According to BLYP, tetragonal BaSiN2 (I-42d) (biaxially strained by +1.6% in the (110) plane) has an average volume per atom of 15.7 Å³/atom. Experimentally, unstrained BaSiN2 (Cmce) has a volume of 15.09 Å³/atom (150 K, diffraction).
At the r2SCAN level, tetragonal Pb4CdTeSe4 (I4/m) shows an average volume per atom of 29.3 Å³/atom.
According to HSE06, tetragonal BaLu2Ag3 (P4/mmm) has an average volume per atom of 26.0 Å³/atom.
At the HSE06 level, orthorhombic Sc2CuAl (Amm2) shows an average volume per atom of 19.2 Å³/atom.
At the LDA level, tetragonal V3Re5 (P4/mmm) shows an average volume per atom of 13.7 Å³/atom.
According to PET-OMat-S (machine-learned potential), scheelite-type BaMoO4 (I41/a) has an average volume per atom of 17.4 Å³/atom. In the lab, it shows a volume of 16.67 Å³/atom (298 K, diffraction).
According to r2SCAN, NiAu3 (P4/mmm) (-4.5% biaxial strain in the (001) plane) has an average volume per atom of 15.6 Å³/atom.
According to N12, trigonal Ga4B2As3Sb3 (P3m1) (biaxially strained by +1% in the (0001) plane) has an average volume per atom of 22.7 Å³/atom.
At the LDA level, tetragonal AuIn3As2Te2 (P-4m2) shows an average volume per atom of 30.1 Å³/atom.
At the SCAN level, cubic BTaO4 (F-43m) shows an average volume per atom of 18.1 Å³/atom. As measured, BTaO4 (I41/amd) has a volume of 8.82 Å³/atom (diffraction).
At the PBEsol level, rhombohedral Cd5STe4 (R3m) shows an average volume per atom of 32.2 Å³/atom.
According to HSE06, orthorhombic Mg5ScPd3Zn3 (Imm2) has an average volume per atom of 17.1 Å³/atom.
According to WC, rhombohedral Hf2GaZn3 (R-3m) has an average volume per atom of 16.0 Å³/atom.
According to SevenNet-l3i5 (machine-learned potential), Sc2FeCuCo4C2 (I4/mmm) has an average volume per atom of 11.3 Å³/atom.
According to PET-OMAD-S (machine-learned potential), cubic VSi (P2_13) has an average volume per atom of 13.0 Å³/atom.
At the r2SCAN level, monoclinic Ag4SiGeSe2S4 (Cm) shows an average volume per atom of 23.0 Å³/atom.